Computed values

- Se4SnTi, isolated sheet: GGA-PBE unit cell dimension a 3.643 Å, length of lattice vector b 6.623 Å, mean nearest-neighbour distance 2.614 Å, vertical height h between the lowest and highest atoms 3.161 Å, smallest first-neighbour distance of tin 2.719 Å, distance from Sn to its farthest first-shell neighbor 2.770 Å
- Cu2NiO3 in P42/mmc, #131, uniaxial strain ε = +2.4% along [110]: PET-MAD-S 1.6 (machine-learned potential) average volume per atom 10.3 Å³/atom
- ordered Sn0.25Si0.75O2 in P2/m, #10: r²SCAN0 calculated band-gap energy 5.91 eV
- rutile SnO2 in P42/mnm, started as rutile: GGA-PBE Hill shear modulus 84.16 GPa, Hill Young's modulus E_H 217.1 GPa, second-order elastic constant C11 209.2 GPa, second-order elastic constant C12 140.4 GPa, second-order elastic constant C13 128.0 GPa, second-order elastic constant C33 377.1 GPa; vs lab value: shear modulus = 98 GPa (polycrystal, ultrasonic), Young's modulus = 236 GPa (298 K), C11 = 261.7 GPa (cassiterite (rutile structure), 298 K), C12 = 177.2 GPa (single crystal), C13 = 155.5 GPa (single crystal), C33 = 449.6 GPa (single crystal)
- Pb4SSeTe2 in C2/m, #12, uniaxial strain ε = -1.5% along [100]: rev-vdW-DF2 (remark: doubtful) electron effective mass m* 0.12 mₑ
- Co2O6SrZr in P4/mmm, #123, 9 GPa: optB88-vdW (remark: doubtful) density of states within about 0.2 eV of the Fermi energy 0.409 states/eV per atom
- AlH3 in Pnnm, -1% uniaxial strain along [100]: GGA-PBEsol distance from H to its farthest first-shell neighbor 1.769 Å, mean transverse normal strain 0.247 %
- AsMnV in P4/nmm, #129, +1.5% equibiaxial strain in (100): PET-OMat-S (machine-learned potential) E(ε) − E(0) 2.820 meV/atom, ⟨σ_∥⟩ (tension positive) 2.065 GPa
- ordered KIn1.5Ga1.5 in R3m, #160: GGA-PBEsol unit cell dimension a 5.272 Å, c lattice constant 24.73 Å, theoretical density 5.286 g/cm³
- ordered Sn0.5Ge0.5S in Cmc21, #36: HSE calculated band-gap energy 1.30 eV
- Sc3AlN4 in P-6m2: PET-OMAD-S (machine-learned potential) compression modulus 171 GPa
- C2SiZr in P3m1, #156, P3m1 chemical order, 38% hetero-pairs: GGA-PBEsol formation enthalpy -0.01 eV/atom
- GePb in F-43m, #216, fixed SnGe cell: PW91 density of states within about 0.2 eV of the Fermi energy 0.129 states/eV per atom
- Ni3Hg2Ga in P4/mmm, +1.5% uniaxial strain along [110]: GGA-PBE density of states within about 0.2 eV of the Fermi energy 0.576 states/eV per atom, E(ε) − E(0) 0.934 meV/atom, longitudinal stress in uniaxial tension (+) or compression (−) 1.457 GPa
- ordered Mg0.5Zn0.5O in P3m1, #156, +1% equibiaxial strain in (0001): GGA-PBE (remark: without LO-TO splitting) ω_max(Γ) 508 1/cm
- GeSi2N4 in Cc, -0.8% uniaxial strain along [010]: GGA-PBE unit cell dimension a 6.607 Å, length of lattice vector b 9.318 Å, c lattice constant 5.729 Å, theoretical density 4.255 g/cm³, mean nearest-neighbour distance 1.761 Å, smallest first-neighbour distance of silicon 1.727 Å